Rb₆ICl₅ (C2/m, No. 12) by HSE06 -> computed band-gap energy 5.5 eV
Cs2Rb3KF6 (C2/m) by HSE06 -> computed band-gap energy 7.4 eV
C8H16N2O6 (P21/c) by HSE06 -> computed band-gap energy 4.6 eV
ReP₂O₇ (P2₁, No. 4) by HSE06 -> computed band-gap energy 3.4 eV
Cs3ScCl6 (C2/c) by HSE06 -> computed band-gap energy 5.6 eV
Sr₂Cu₂TeO₆Br₂ (P2₁/c, No. 14) by r²SCAN -> computed band-gap energy 1.5 eV
LaSbO4 (P21/c) by r²SCAN -> computed band-gap energy 3.0 eV
K2NaSbSe4 (I-42m) by HSE06 -> computed band-gap energy 2.3 eV
Ba₄FePu₃O₁₂ (P1̄, No. 2) by HSE06 -> computed band-gap energy 1.7 eV
CsAcPtO₃ (C2/m, No. 12) by HSE06 -> computed band-gap energy 2.0 eV
high-temperature monoclinic BiPO₄ by GW (G0W0@r²SCAN) -> computed band-gap energy 6.2 eV [measured: optical gap 4.2 eV (from a Tauc plot for an indirect gap, at an unstated temperature, by diffuse reflectance, on a powder)]
Ca₅V₃O₁₃ (P6₃/m, No. 176) by HSE06 -> computed band-gap energy 3.4 eV